Simulation summary

Task: estimate the vdW-DF-cx result for an atomically thin sheet of GeSb2S4 (remark: doubtful).
Answer: ionization potential 5.11 eV

Q: What does DFT (PBEsol) give for Mg3ZnO4 (space group Pmm2) (+1.5% biaxial strain in the (010) plane, other dimensions held)?
A: The ε(0) is 8.9.

Q: What does PET-OMAD-S (machine-learned potential) give for K2AgGaCl6 (space group No. 225) (-1.5% (111) biaxial strain)?
A: The V/N is 24.6 Å³/atom.

Task: estimate the DFT (PBE) result for Pd5Pb3 (space group No. 55).
Answer: V/N 19.6 Å³/atom

Task: estimate the MACE-MPA-0 (machine-learned potential) result for Mg2Cd (space group No. 63) (uniaxially strained by +2.4% along [010], zero transverse strain).
Answer: total energy per atom referenced to zero strain 2.236 meV/atom and longitudinal stress in uniaxial tension (+) or compression (−) 1.304 GPa

Task: estimate the DFT (r2SCAN) result for TaW2N3 (space group R32) (+1% biaxial strain in the (0001) plane).
Answer: unit-cell parameter a 5.058 Å, unit cell dimension c 8.588 Å, density 15.46 g/cm3, mean nearest-neighbour distance 2.209 Å, shortest N nearest-neighbour distance 2.209 Å and maximum first-shell N–neighbour separation r_max 2.216 Å

Q: What does optB86b-vdW give for LiAuS2 (space group No. 58) (remark: doubtful: it includes the strain energy of another functional's geometry)?
A: The enthalpy of formation is -0.59 eV per atom.

Task: estimate the DFT (PBE) result for Mg2ZrGeO6 (space group R3).
Answer: shear modulus (VRH average) 74.44 GPa, Young's modulus (Voigt–Reuss–Hill average) 189.2 GPa, C11 283.1 GPa, C12 122.5 GPa and C13 65.49 GPa

Q: What does revPBE give for SrInGe (space group No. 62) (uniaxially strained by +3% along [100], zero transverse strain)?
A: The electronic density of states near the Fermi level (within about 0.4 eV) is 0.351 states/eV per atom.

Task: estimate the PET-MAD-S 1.6 (machine-learned potential) result for In2GaP3 (space group No. 119).
Answer: C44 49.71 GPa, Poisson's ratio (Voigt–Reuss–Hill average) 0.271, theoretical Vickers hardness (H_v, empirical model) 5.624 GPa, longitudinal wave velocity of the polycrystalline aggregate 5.095 km/s, transverse elastic wave velocity in the polycrystal 2.857 km/s and Debye temperature from elastic constants 329.1 K

Experiment gives unstrained CaCrO4 (I41/amd) a volume of 13.89 Å³/atom (diffraction).
Q: What does DFT (PBE) give for chromatite (CaCrO4) (+0.75% (001) biaxial strain)?
A: The V/N is 14.3 Å³/atom.

Q: What does RPBE give for Ba2TiTaO6 (space group No. 123) (+1% (001) biaxial strain)?
A: The electronic density of states near the Fermi level (within about 0.2 eV) is 0.245 states/eV per atom.

Q: What does DFT (PBEsol) give for Zr5Sn3Se (space group P63/mcm) (+0.8% biaxial strain in the (0001) plane)?
A: The unit-cell parameter a is 8.610 Å, the unit cell dimension c is 5.955 Å, the density is 7.741 g/cm3, the mean nearest-neighbour distance is 2.844 Å, the shortest Zr nearest-neighbour distance is 2.703 Å and the maximum first-shell Zr–neighbour separation r_max is 3.193 Å.

Q: What does DFT (PBEsol) give for Mo6Co7 μ phase (+0.8% (0001) biaxial strain)?
A: The electronic density of states near the Fermi level (within about 0.4 eV) is 1.187 states/eV per atom, the near-E_F spin polarization is -5.52 %, the maximum local spin moment is 1.025 Bohr magnetons, the total energy per atom referenced to zero strain is 2.619 meV/atom and the mean biaxial stress (tension positive) is 4.534 GPa.

Q: What does r²SCAN+D3(BJ) give for LiBeBi (space group No. 194)?
A: The calculated E_gap is 1.09 eV.

Task: estimate the PET-OMat-S (machine-learned potential) result for CsYMg8 (space group No. 12) (remark: without LO-TO splitting).
Answer: maximum zone-center phonon frequency (no LO-TO splitting) 255 cm^-1

Q: What does DFT (PBEsol) give for ordered Si0.5Sn0.5 (space group No. 6)?
A: The average nearest-neighbor distance at the 4-coordinate Sn site is 2.668 Å.

Q: What does DFT (PBE) give for Co2PdPtNi2 (space group No. 156) (under uniaxial strain of +1.6% in the [0001] direction)?
A: The electronic density of states near the Fermi level (within about 0.2 eV) is 1.177 states/eV per atom, the near-E_F spin polarization is -72.01 % and the maximum local spin moment is 1.825 Bohr magnetons.

Task: estimate the optB88-vdW result for LaInO3 (space group No. 221) (remark: doubtful: it includes the strain energy of another functional's geometry).
Answer: ΔE (vs. R-3c phase) 258.3 meV/atom

Q: What does WC give for WFe (space group No. 65) (-2.4% (001) biaxial strain)?
A: The electronic density of states near the Fermi level (within about 0.4 eV) is 0.789 states/eV per atom and the maximum local spin moment is 1.897 Bohr magnetons.

Experiment gives InP (F-43m) at ambient pressure an electron mass of 0.078 m_e (Γ valley).
Q: What does PBEsol+D3 give for InP (space group R-3m) (at 12 GPa) (remark: doubtful: the gap is so narrow that the bands may be inverted)?
A: The m_e* is 0.21 m₀.

Task: estimate the DFT (PBE) result for CrCuPb2Bi (space group No. 136).
Answer: unit-cell parameter a 12.23 Å and unit cell dimension c 3.361 Å

Task: estimate the DFT (PBE) result for an atomically thin sheet of HfS2.
Answer: calculated min. direct gap 2.146 eV

Q: What does PET-MAD-S 1.6+D3(BJ) (machine-learned potential) give for YSc2Al2N5 (space group R3m) (-2% biaxial strain in the (0001) plane)?
A: The V/N is 10.2 Å³/atom.